DFT results

BLYP predicts that In4AgY5 [P4/mmm] (remark: doubtful: it includes the strain energy of another functional's geometry) has a formation energy of -0.42 eV/atom.
DFT-HSE06 predicts that NiCo2W [I4/mmm] (remark: doubtful: it includes the strain energy of another functional's geometry) has a formation energy of 0.42 eV/atom.
MACE-MPA-0 (machine-learned potential) predicts that NaTeAsO5 [P-1] has a formation energy of -1.50 eV/atom.
DFT-PBEsol predicts that SnInTa6 [Pm-3] has a formation energy of 0.02 eV/atom.
DFT-PBEsol predicts that Ni2SeTe2 [P-1] has a formation energy of -0.19 eV/atom.
DFT-PBEsol gives Cd3ZnPt2Pd6 [I4mm] a formation energy of -0.29 eV/atom.
GAM predicts that BaFe2H6 [P6/mmm] (remark: doubtful: it includes the strain energy of another functional's geometry) has a formation energy of 0.07 eV/atom.
SevenNet-0 (machine-learned potential) predicts that Nb2Lu5LaO14 [C2/m] has a formation energy of -3.36 eV/atom.
r2SCAN+D4 gives Al2In5N3As4 [R3m] a formation energy of -0.17 eV/atom.
DFT-r2SCAN predicts that Cs2GeBr5I [I4mm] has a formation energy of -1.36 eV/atom.
AM05 predicts that Ta2NbRu3GeSi2 [Amm2] (remark: doubtful: it includes the strain energy of another functional's geometry) has a formation energy of -0.58 eV/atom.
MACE-MPA-0 (machine-learned potential) gives SnGe4Si [Cm] a formation energy of 0.04 eV/atom.
DFT (LDA) predicts that In3S4 [Fd-3m] has a formation energy of -0.65 eV/atom.
PET-OMat-S (machine-learned potential) gives TaZrHfSe6 [Cm] (remark: doubtful: it includes the strain energy of another functional's geometry) a formation energy of -1.14 eV/atom.
DFT (LDA) gives InAg2Au6 [C2/m] (remark: doubtful: it includes the strain energy of another functional's geometry) a formation energy of -0.06 eV/atom.
DFT-PBEsol gives HfCa5SrO8 [Immm] a formation energy of -3.17 eV/atom.
SCAN+rVV10 predicts that Ni2PdSc3 [P4/mmm] (remark: doubtful: it includes the strain energy of another functional's geometry) has a formation energy of -0.69 eV/atom.
DFT-PBEsol predicts that IrAlO4 [Cmmm] has a formation energy of -1.73 eV/atom.
MS-B86bl predicts that MnCuTe2 [P-4m2] (remark: doubtful: it includes the strain energy of another functional's geometry) has a formation energy of -0.18 eV/atom.
DFT-PBEsol predicts that Ti4Rh4As3P [P-43m] has a formation energy of -0.93 eV/atom.
DFT-HSE06 gives MnFe6Pt3Ni4 [P4mm] a formation energy of -0.34 eV/atom.
DFT-PBEsol gives BiCd2SbO6 [R3] a formation energy of -1.27 eV/atom.
TM predicts that BiCaTe2Br [C2/m] (remark: doubtful: it includes the strain energy of another functional's geometry) has a formation energy of -1.06 eV/atom.
PET-OMat-S (machine-learned potential) gives Al2NiRu2Nb [Amm2] a formation energy of -0.53 eV/atom.
OFR2 predicts that La2AsTe [R-3m] (remark: doubtful: it includes the strain energy of another functional's geometry) has a formation energy of -1.80 eV/atom.
MS0 gives CaCrF5 [C2/c] (remark: doubtful: it includes the strain energy of another functional's geometry) a formation energy of -3.40 eV/atom.
DFT-HSE06 gives BaSiF6 [Fm-3m] a formation energy of -3.68 eV/atom. As measured, BaSiF6 (R-3m) has a formation enthalpy of -2894 kJ/mol (298 K).
DFT (LDA) predicts that Ti2TeSe6 [C2/m] (remark: doubtful: it includes the strain energy of another functional's geometry) has a formation energy of -0.72 eV/atom.
DFT-PBEsol predicts that Ta2Cr2C3 [C2/m] has a formation energy of -0.48 eV/atom.
SevenNet-l3i5 (machine-learned potential) gives NiIr3La2 [R-3m] a formation energy of -0.64 eV/atom.
PET-OMat-S (machine-learned potential) gives ZnSb2 [P21/c] a formation energy of -0.02 eV/atom.
DFT-r2SCAN gives α-Cu4Ti a formation energy of -0.09 eV/atom. In experiments on Cu4Ti (Pnma), the formation enthalpy is -27.65 kJ/mol (calorimetry).